Computed values

PBE gives Hf3Ni2Al (space group Fd-3m, No. 227) a lattice constant a of 11.71 Å. r2SCAN predicts that Mo3Te (space group Fm-3m, No. 225) has a density of states within about 0.2 eV of the Fermi level of 1.234 states/eV per atom. GFN1-xTB (tight binding) predicts that ordered PbSe0.75Te0.25 (space group C2/m, No. 12) has a volume of 26.9 Å³ per atom. PET-OMat-S (machine-learned potential) gives rock-salt ZrC (space group Fm-3m) a longitudinal speed of sound in a polycrystal of 8.049 km/s, a transverse speed of sound in a polycrystal of 4.870 km/s and an elastic Debye temperature of 680.6 K. As measured, ZrC (Fm-3m) has a longitudinal speed of sound of 8.24 km/s (298 K) and a Debye temperature of 649 K (NaCl type, calorimetric). SevenNet-l3i5 (machine-learned potential) predicts that InB3N4 (space group P3m1) has a bulk modulus of 231 GPa. r2SCAN+rVV10 gives Ba2ZrGeO6 (space group Amm2) (on the lattice of Pb2ZrGeO6) (remark: doubtful) a mean electron effective mass of 0.60 electron masses. PBE predicts that CoZr3Ni2Si3 (space group P3m1, No. 156) (biaxial ε_∥ = -3%, (0001) plane) has a volume of 16.5 Å³ per atom. SevenNet-0 (machine-learned potential) gives In3Ga2P3As2 (space group R3m, No. 160) (at 2 GPa) a volume of 24.5 Å³ per atom. MACE-MPA-0 (machine-learned potential) gives LaMnFeGe2 (space group I-4m2, No. 119) (+1.5% [110] uniaxial strain) an energy relative to the unstrained cell of 1.251 meV/atom and a uniaxial stress, positive in tension of 1.413 GPa. HSE06@PBE predicts that La2YAl3O9 (space group Cmmm, No. 65) has a calculated smallest direct gap of 5.258 eV. PBE+D3(BJ) gives ordered AlSe0.25S0.75 (space group P3m1, No. 156) a formation energy of -0.85 eV per atom. AM05 predicts that AuAg3In3Ga (space group Amm2, No. 38) (biaxial ε_∥ = -1%, (010) plane) has a calculated band gap of 0.00 eV. PET-OMat-S (machine-learned potential) predicts that InGa3N3Sb (space group Pmm2) has a volume of 16.0 Å³ per atom. PBEsol gives CsBiMo2O8 (space group P-3m1, No. 164) a shear modulus (Hill average) of 10.06 GPa, a Young's modulus (Hill average) of 26.30 GPa, an elastic constant C11 of 49.66 GPa, an elastic constant C12 of 25.29 GPa and an elastic constant C13 of 12.48 GPa. PBE gives YSc4N5 (space group Immm) (-1% biaxial strain in the (100) plane) an energy relative to the unstrained cell of 3.475 meV/atom and a mean in-plane stress, positive in tension of -4.454 GPa. HSE06@PBE gives GeSi2N4 (space group Imma, No. 74) (under +3.38% shear between [010] and [001]) a calculated band gap of 3.05 eV. PBE+D3(BJ) predicts that Cd2ZnCl6 (space group C2/m, No. 12) has a mean distance from the Cd site to its 6 nearest neighbours of 2.649 Å. PBEsol predicts that W7Co (space group C2/m, No. 12) (remark: not the ground state) has a volume of 15.2 Å³ per atom. PET-OMat-S (machine-learned potential) gives CuAuSn (space group I4/mmm) a volume of 18.7 Å³ per atom. PBEsol gives Fe3Si (space group Pm-3m, No. 221) a volume of 11.1 Å³ per atom. In experiments on Fe3Si (Fm-3m), the volume is 11.34 Å³/atom (diffraction). PBEsol predicts that Re4S3Se2Te3 (space group P3m1, No. 156) has a density of states within about 0.4 eV of the Fermi level of 0.762 states/eV per atom. MS2 predicts that sinoite (Si2N2O) (-1% [001] uniaxial strain) has a mean electron effective mass of 0.45 electron masses. r2SCAN gives ScTaO4 (space group Cmc21, No. 36) (+3% [010] uniaxial strain) an energy relative to the unstrained cell of 2.713 meV/atom and a uniaxial stress, positive in tension of 2.437 GPa. rev-vdW-DF2 predicts that Ge4S2SeTe (space group Pm, No. 6) has a lattice constant a of 4.457 Å, a lattice constant b of 3.868 Å, a lattice constant c of 11.03 Å, a density of 4.900 g/cm³, a mean distance to the nearest neighbour of 2.504 Å and a β of the conventional cell of 90.31 °.